When ZnV2O6 (space group Amm2) (+1% (001) biaxial strain) is calculated with LDA+U, the calculated band gap is 2.09 eV. Measurements on unstrained ZnV2O6 (C2/m) find a band gap of 2.09 eV (powder, diffuse reflectance).

We ran HISS on MgTiPt2 (space group P4/mmm) and found that its calculated band gap is 0.00 eV.

We ran r2SCAN+SOC on LuAl (space group Pm-3m) (ε_[001] = -1.6%, uniaxial) and found that its calculated band gap is 0.00 eV.

We ran DFT-PBEsol on Rb2NaLiBr4 (space group P4mm) and found that its calculated band gap is 3.47 eV.

When tetragonal zircon BiVO4 (space group I41/amd) is calculated with DFT (LDA), the calculated band gap is 2.40 eV.

When ScBa2TaO6 (space group Amm2) is calculated with DFT-HSE06, the calculated band gap is 2.82 eV. In experiments on ScBa2TaO6 (Fm-3m), the band gap is 4.66 eV (powder, diffuse reflectance).

When AsVO4 (space group I41/amd) is calculated with DFT-HSE06, the calculated band gap is 2.43 eV.

When TaNb2Au6In3 (space group Cmmm) is calculated with BEEF-vdW, the calculated band gap is 0.00 eV.

We ran DFT (LDA) on Ge3Se4O2 (space group P1) (-1.2% (010) biaxial strain) and found that its calculated band gap is 1.12 eV.

We ran DFT-PBEsol on WV4 (space group P-1) and found that its calculated band gap is 0.00 eV.

We ran DFT-r2SCAN on WNb2Si2 (space group P4/mbm) and found that its calculated band gap is 0.00 eV.

When Mg2PtPd (space group P4/mmm) is calculated with HSEsol, the calculated band gap is 0.00 eV.

When Sc2InAlN4 (space group R-3m) (-0.75% (0001) biaxial strain) is calculated with DD-r2SCANH, the calculated band gap is 2.60 eV.

We ran DFT-HSE06 on 1T-MoTe2 (keeping the VTe2 lattice) and found that its calculated band gap is 0.00 eV. In the lab, unstrained MoTe2 (2H, P63/mmc) shows a band gap of 0.88 eV (300 K, infrared measurement at ambient conditions).

We ran optB88-vdW on SiO2 (space group C2221) (shear strain of +1.2% between the [100] and [010] directions) and found that its calculated band gap is 5.54 eV. Measurements on unstrained SiO2 (amorphous, fused silica) find a band gap of 9.0 eV (298 K).

When CsAgAsCl6 (space group C2) (+1% uniaxial strain along [001]) is calculated with SCAN+rVV10, the calculated band gap is 0.00 eV.

When GaAlAs2 (space group Pmn21) is calculated with LMBJ, the calculated band gap is 1.78 eV.

When In2Al4P5Sb (space group P3m1) is calculated with DFT-HSE06, the calculated band gap is 1.04 eV.

When BaAs2Bi (space group C2/m) is calculated with TASK, the calculated band gap is 0.59 eV.

We ran PBEsol+SOC on TaMoNiAl (space group F-43m) and found that its calculated band gap is 0.00 eV.

We ran WC on Sr2CaPbTe4 (space group P2/m) (ε_[001] = +0.5%, uniaxial) and found that its calculated band gap is 2.02 eV.

When Bi2OS2 (space group P4/nmm) (+2% biaxial strain in the (001) plane) is calculated with DSH+SOC, the calculated band gap is 0.66 eV. As measured, unstrained Bi2OS2 (tetragonal layered, CeOBiS2 type, P4/nmm) has a band gap of 0.99 eV (powder, diffuse reflectance).

We ran rVV10 on HfTiNbGa (space group Cmm2) and found that its calculated band gap is 0.00 eV.

We ran DFT-HSE06 on B3As2Sb (space group I-4m2) (-1% biaxial strain in the (001) plane) and found that its calculated band gap is 1.40 eV.